First-principles data

MgZnO2 (P3m1) (-2% biaxial strain in the (0001) plane) was studied in WC, where its cell volume per atom equals 11.6 Å^3/atom.

Within DFT (PBE), K$_4$AgAuBi$_2$ (C2/m) (+1% (100) biaxial strain) is found to have a cell volume per atom of 37.1 Å^3/atom.

Within DFT (PBEsol), ordered Hf$_{0.25}$Ti$_{0.75}$Si (Pmm2) is found to have a cell volume per atom of 15.0 Å^3/atom.

NiAs-type TiS was studied in vdW-DF-C09, where its cell volume per atom equals 14.5 Å^3/atom. In experiments on it, the volume is 15.18 Å³/atom (diffraction).

Within DFT (PBE), Zr$_3$Sn$_3$N$_8$ (P-6) is found to have a cell volume per atom of 17.4 Å^3/atom.

BaSe$_3$ (P-42$_1$m) (+1.5% (001) biaxial strain) was studied in DFT (r2SCAN), where its cell volume per atom equals 29.5 Å^3/atom. In the lab, unstrained BaSe3 (P-421m) shows a volume of 28.15 Å³/atom (diffraction).

Mo$_2$WO$_9$ (P-3m1) was studied in DFT (PBEsol), where its cell volume per atom equals 13.6 Å^3/atom.

Rh$_2$Sn (Pnma) was studied in PET-OMat-S (machine-learned potential), where its cell volume per atom equals 16.2 Å^3/atom. Experimentally, it has a volume of 15.94 Å³/atom (diffraction).